triclinic copper(II) tantalate (P-1)
functional: PBEsol
remark: not the ground state
max. atomic spin moment m_s: 0.620 Bohr magnetons

Mg2NiBr6 (C2/m)
functional: LDA
max. atomic spin moment m_s: 1.331 Bohr magnetons

scheelite-type CaMoO4 (I41/a), N substituting for O, 12.5% N
functional: PBEsol
remark: doubtful: two programs disagree under PBEsol
max. atomic spin moment m_s: 0.463 Bohr magnetons

UNCl (P4/nmm), (100) surface, 11.4 Å film
functional: r²SCAN
max. atomic spin moment m_s: 2.059 Bohr magnetons

monoclinic Cs2K2OsO4 (C2/m), (0 1 0) surface, t_film = 6.4 Å
functional: HSE06
max. atomic spin moment m_s: 0.926 Bohr magnetons

tetragonal nickel tantalate (P42/mnm), (0 0 1) surface, t_film = 9.0 Å
functional: HSEsol
max. atomic spin moment m_s: 1.742 Bohr magnetons

tetragonal CuInCr4Se8 (I-4m2)
functional: HSEsol
max. atomic spin moment m_s: 3.095 Bohr magnetons

tetragonal Cs3FeBr5 (I4/mcm)
functional: r²SCAN
max. atomic spin moment m_s: 3.509 Bohr magnetons

cubic Laves phase YbCo2, titanium at the ytterbium position (TiYb), 12.5% Ti-doped
functional: PBEsol
remark: 4f moments left out
max. atomic spin moment m_s: 0.902 Bohr magnetons

LiNbO2 (P63/mmc), W substituting for Li, 1 in 8
functional: r²SCAN
remark: doubtful: differences from other cells or methods may come from unequal k-meshes, smearings or other settings
max. atomic spin moment m_s: 0.782 Bohr magnetons

monoclinic TaNbVO6 (Cm)
functional: PBEsol+SOC
max. atomic spin moment m_s: 2.544 Bohr magnetons
largest orbital moment magnitude on any atom: 0.063 Bohr magnetons

monoclinic potassium tetrachloroferrate(III) (P21/c), (0 0 1) surface, t_film = 9.7 Å
functional: LDA
max. atomic spin moment m_s: 3.853 Bohr magnetons

MgFeF4 (C2/c), (001) surface, 7.1 Å film
functional: r²SCAN
max. atomic spin moment m_s: 3.496 Bohr magnetons

tetragonal MnPt4Ni5 (P4/m), (1 0 1) surface, t_film = 9.2 Å
functional: r²SCAN
remark: doubtful: the result may have an error that comes from the set-up or the analysis
max. atomic spin moment m_s: 3.990 Bohr magnetons

monoclinic ZrVO4 (P2/c)
functional: r²SCAN+rVV10
max. atomic spin moment m_s: 0.827 Bohr magnetons

CsVI3 (P63/mmc)
functional: r²SCAN+D3(BJ)-ATM
remark: not the ground state
max. atomic spin moment m_s: 2.787 Bohr magnetons
measured: ordered moment 1.64 μB (for V, neutron diffraction)

monoclinic MgMnBi2S4Br2 (C2/m), neutral bromine on the sulfur site (BrS) (3-fold site), 30-site supercell
functional: r²SCAN
remark: not the ground state
max. atomic spin moment m_s: 4.466 Bohr magnetons

cubic Cs2LiFeCl6 (Fm-3m), (1 1 0) surface, t_film = 7.1 Å
functional: r²SCAN+rVV10
remark: not the ground state
max. atomic spin moment m_s: 4.007 Bohr magnetons

rhombohedral H3OBr (R3m), nitrogen at the oxygen position (NO), 1/9 substitution
functional: r²SCAN+D3(BJ)-ATM
remark: doubtful: differences from other cells or methods may come from unequal k-meshes, smearings or other settings
max. atomic spin moment m_s: 0.284 Bohr magnetons

PbCuF4 (C2/m)
functional: PBEsol
max. atomic spin moment m_s: 0.684 Bohr magnetons

monoclinic ordered Na0.5Li0.5HS (C2), iodine at the sulfur position (IS), 1/8 substitution
functional: HSE06
remark: doubtful: the result may have an error that comes from the set-up or the analysis
max. atomic spin moment m_s: 0.000 Bohr magnetons

monoclinic FrVTe2 (C2/c)
functional: HSE06
max. atomic spin moment m_s: 2.149 Bohr magnetons

trigonal manganese(II) fluorosulfate (P-3), two-dimensional crystal, 3L
functional: mTASK
max. atomic spin moment m_s: 4.731 Bohr magnetons

triclinic VP2O7 (P1)
functional: r²SCAN+rVV10
max. atomic spin moment m_s: 0.784 Bohr magnetons